Computed values

crystal, system, theory, mean atomic volume [Å^3/atom], measured
wurtzite SiC, +0.75% (11-20) biaxial strain, PBEsol, 10.5, unstrained SiC (P63mc): volume 10.34 Å³/atom (diffraction)